{"compound": "NaMn4O8", "space_group": "R-3m, #166", "method": "PET-OMat-S (machine-learned potential)", "volume [Å³/atom]": 13.3}
{"compound": "Bi2O2Te", "space_group": "R3m", "system": "at 6 GPa", "method": "optB88-vdW", "volume [Å³/atom]": 20.5}
{"compound": "ordered HfS0.4Se1.6", "space_group": "P-3m1, #164", "system": "-1.5% biaxial strain in the (0001) plane", "method": "PET-OMat-S+D3(BJ) (machine-learned potential)", "volume [Å³/atom]": 23.2}
{"compound": "ordered Ta0.5Nb0.5Bi", "space_group": "Cm, #8", "method": "r2SCAN+SOC", "volume [Å³/atom]": 22.9}
{"compound": "SnZrO3", "space_group": "Pm-3m, #221", "method": "MACE-MPA-0 (machine-learned potential)", "volume [Å³/atom]": 14.7}
{"compound": "CdCl2", "space_group": "R-3m, #166", "method": "PET-OMat-S+D3(BJ) (machine-learned potential)", "volume [Å³/atom]": 25.2, "lab value": "volume 24.94 Å³/atom (diffraction)"}
{"compound": "PbSnSe2", "space_group": "R-3m, #166", "method": "DFT (PBEsol)", "volume [Å³/atom]": 27.4}
{"compound": "SrZrN2", "space_group": "R-3m", "method": "DFT (PBEsol)", "volume [Å³/atom]": 14.3}
{"compound": "Cu2PtNi", "space_group": "R3m, #160", "method": "DFT (PBEsol)", "volume [Å³/atom]": 12.3}
{"compound": "ordered Ge0.75Si0.25", "space_group": "P3m1, #156", "method": "PET-OMat-S (machine-learned potential)", "volume [Å³/atom]": 22.9}
{"compound": "Ca5Ga2As6", "space_group": "Pbam", "method": "r2SCAN meta-GGA", "volume [Å³/atom]": 24.0, "lab value": "volume 23.90 Å³/atom (diffraction)"}
{"compound": "Cu2ClBr", "space_group": "Amm2", "method": "DFT (PBE)", "volume [Å³/atom]": 18.4}
{"compound": "Zn5S2Se2Te", "space_group": "R3m", "method": "DFT-LDA", "volume [Å³/atom]": 21.9}
{"compound": "NbNiSi", "space_group": "F-43m", "method": "SevenNet-0 (machine-learned potential)", "volume [Å³/atom]": 15.1}
{"compound": "TiWSi4", "space_group": "Amm2", "system": "-2.4% uniaxial strain along [001]", "method": "MACE-MPA-0 (machine-learned potential)", "remark": "doubtful: it relaxed to a cell whose proportions differ from the given one's by over 8%", "volume [Å³/atom]": 13.6}
{"compound": "NbMo2CN2", "space_group": "P-6m2, #187", "method": "PET-OMat-S (machine-learned potential)", "volume [Å³/atom]": 10.5}